Simulation summary

Formula; Symmetry; System; Method; Remark; Result; experiment
zincblende GaSb; -; +3.6% shear strain between [001] and [110]; rev-vdW-DF2; without LO-TO splitting; highest Γ-point phonon frequency 215 cm-1; unstrained GaSb (zinc blende, F-43m): highest zone-centre phonon 225.6 cm⁻¹ (Raman scattering)
ordered Al1.5Ga0.5S2Se; Cm; on the lattice of Al3InS4Se2; r²SCAN; -; lowest optical-branch frequency at the BZ center (negative for an imaginary mode) 57.33 cm-1; -